crystal; space group; theory; remark; result; experiment
trigonal KAg₂FeV₂O₈; P3̄; HSE06 hybrid DFT; not the ground state; "computed largest E_g near the Fermi energy 3.105 eV; computed energy separation between the highest filled and lowest empty states 3.105 eV; largest local magnetic moment (spin contribution) 4.199 μ_B"; ordered moment = 3 μB (for Fe, 1.5 K, neutron powder diffraction)
tetragonal U₂SbN₂; I4/mmm; HISS; -; "DOS within ~0.2 eV of E_F 0.452 states/eV per atom; spin polarisation near the Fermi level 62.79 %; largest local magnetic moment (spin contribution) 1.422 μ_B"; -